With DFT-PBEsol, we obtain for CsAlC2S6 [R-3, no. 148] a theoretical smallest direct gap of 1.047 eV. Calculations on Li2CuBi [Cmcm, no. 63] with DFT-HSE06 (remark: doubtful) yield a theoretical smallest direct gap of 0.476 eV. Calculations on ScCuOTe [P4/nmm, no. 129] with DD-RSH-CAM yield a theoretical smallest direct gap of 2.125 eV. Calculations on Ag2GaBSe4 [I-4] with DFT-HSE06 yield a theoretical smallest direct gap of 1.936 eV. Calculations on Zn2ZrO4 [Imma, no. 74] with HSE12s+SOC yield a theoretical smallest direct gap of 4.736 eV. Measurements on In0.5Al0.5P (alloy, F-43m) find a smallest direct gap of 2.69 eV (film, 5 K). With DFT-HSE06, we obtain for ordered In0.5Al0.5P [Pmm2, no. 25] a theoretical smallest direct gap of 2.194 eV. Calculations on CsCl-type KH [Pm-3m] (+2.4% biaxial strain in the (001) plane) with r2SCAN+D4 yield a theoretical smallest direct gap of 4.134 eV. With r2SCAN+D3(BJ)+SOC, we obtain for Li2YBiTe4 [P2/m, no. 10] a theoretical smallest direct gap of 1.097 eV. With DFT-HSE06, we obtain for zinc-blende Si0.5Ge0.5 (under biaxial strain of +2% in the (110) plane, other dimensions fixed) a theoretical smallest direct gap of 1.997 eV. Calculations on B3 beryllium monosulfide (under biaxial strain of +2% in the (111) plane, other dimensions fixed) with DD-r2SCANH yield a theoretical smallest direct gap of 7.184 eV. Calculations on ScGaAl2N4 [Cmmm, no. 65] (+2.4% strain along the [100] axis, no transverse cell relaxation) with TM yield a theoretical smallest direct gap of 2.187 eV. Calculations on YGaAl2N4 [Pmm2] with DFT-HSE06 yield a theoretical smallest direct gap of 3.650 eV, a hole mass (harmonic mean over directions) of 1.523 m_e, a shear modulus (Hill average) of 68.72 GPa, a Young's modulus (Hill average) of 181.9 GPa, a Poisson's ratio (Hill average) of 0.324 and a longitudinal speed of sound in a polycrystal of 7.617 km/s.